| Crystal | Symmetry | Case | Theory | Result | experimental value |
|---|---|---|---|---|---|
| Ti3AsSe3 | P63/m | (10-10) surface, 8.5 Å film | r2SCAN+SOC | density of states within about 0.2 eV of the Fermi level 0.466 states/eV per atom | - |
| Bi2Te2Se | P21/m, no. 11 | - | HSE12s | calculated smallest direct gap 0.878 eV | Bi2Te2Se (kawazulite, rhombohedral tetradymite-type, R-3m): band gap = 0.3 eV (single crystal, 295 K, infrared reflectance with Kramers-Kronig analysis) |